Computed values

At the HSE level, Ge3 O11 Pb5 [No. 143] shows an average volume per atom of 17.7 Å³/atom. When Ge3 O11 Pb5 (P3) is measured, the volume is 16.95 Å³/atom (298 K, diffraction).
According to HSEsol, beryllonite (NaBePO4) [P21/c] has an average volume per atom of 10.5 Å³/atom. As measured, NaBePO4 (P21/c) has a volume of 10.65 Å³/atom (diffraction).
According to PBE0, Co1 Nb2 O6 [No. 60] has an average volume per atom of 11.3 Å³/atom. In the lab, it shows a volume of 11.32 Å³/atom (diffraction).
At the optB86b-vdW level, tetragonal Mn2B shows an average volume per atom of 8.7 Å³/atom. When Mn2B (I4/mcm) is measured, the volume is 9.29 Å³/atom (diffraction).
According to r2SCAN+rVV10, uvarovite garnet Ca3Cr2Si3O12 has an average volume per atom of 10.7 Å³/atom. In the lab, it shows a volume of 10.79 Å³/atom (diffraction).
According to r²SCAN, NaCl-type BaTe has an average volume per atom of 44.0 Å³/atom. In experiments on it, the volume is 42.62 Å³/atom (diffraction).
At the GGA-PBE level, rutile SnO2 [P42/mnm] shows an average volume per atom of 12.6 Å³/atom. In the lab, it shows a volume of 11.92 Å³/atom (diffraction).
At the GGA-PBEsol level, Cr2 Mg1 O4 [No. 227] shows an average volume per atom of 10.2 Å³/atom. In experiments on Cr2 Mg1 O4 (Fd-3m), the volume is 10.33 Å³/atom (diffraction).
According to vdW-DF2, ThCr2Si2-type LaPd2As2 has an average volume per atom of 22.2 Å³/atom.
At the rev-vdW-DF2 level, vacancy-ordered double perovskite Cs2SnBr6 [Fm-3m] shows an average volume per atom of 35.2 Å³/atom.
At the HSEsol level, perovskite KCoF3 [Pm-3m] shows an average volume per atom of 13.1 Å³/atom. Experiment gives KCoF3 (Pm-3m) a volume of 13.49 Å³/atom (diffraction).
According to RPBE, rhodochrosite (MnCO3) [No. 167] has an average volume per atom of 11.1 Å³/atom. Experimentally, MnCO3 (R-3c) has a volume of 10.29 Å³/atom (295 K, diffraction).
At the BLYP level, Au2 Er1 [No. 139] shows an average volume per atom of 22.1 Å³/atom. In experiments on it, the volume is 19.94 Å³/atom (diffraction).
According to PBE+U, hexagonal LuMnO3 [No. 185] has an average volume per atom of 12.4 Å³/atom. As measured, it has a volume of 11.96 Å³/atom (293 K, diffraction).
According to vdW-DF2, AlB2-type LuB2 [No. 191] has an average volume per atom of 11.6 Å³/atom. Experiment gives it a volume of 11.26 Å³/atom (diffraction).
At the HSE level, O5 P1 Rb1 Ti1 [No. 33] shows an average volume per atom of 14.0 Å³/atom. In experiments on it, the volume is 14.00 Å³/atom (diffraction).
According to PET-MAD (a learned potential that was trained on r2SCAN), at its own relaxed structure and not DFT's, NaCl-type SnTe has an average volume per atom of 32.5 Å³/atom. In experiments on it, the volume is 31.45 Å³/atom (diffraction).
According to BLYP, CuSiO3·H2O [No. 148] has an average volume per atom of 10.6 Å³/atom. Measurements on it find a volume of 9.92 Å³/atom (diffraction).
At the r²SCAN level, SrGe2 [P-3m1] shows an average volume per atom of 25.4 Å³/atom. As measured, it has a volume of 25.11 Å³/atom (diffraction).
According to HSE, ZrW2O8 [P213] has an average volume per atom of 17.6 Å³/atom. As measured, it has a volume of 17.44 Å³/atom (diffraction).
At the revPBE+D3 level, delafossite LaCuO2 [R-3m] shows an average volume per atom of 18.0 Å³/atom. When it is measured, the volume is 18.10 Å³/atom (diffraction).
At the r²SCAN level, Ca1 F3 Rb1 [No. 221] shows an average volume per atom of 17.6 Å³/atom. Experiment gives Ca1 F3 Rb1 (Pm-3m) a volume of 17.56 Å³/atom (diffraction).
According to r²SCAN, L12 TaRh3 has an average volume per atom of 14.4 Å³/atom. As measured, TaRh3 (Pm-3m) has a volume of 14.38 Å³/atom (diffraction).
At the r2SCAN0 level, L12 Mn3Ir [No. 221] shows an average volume per atom of 15.1 Å³/atom.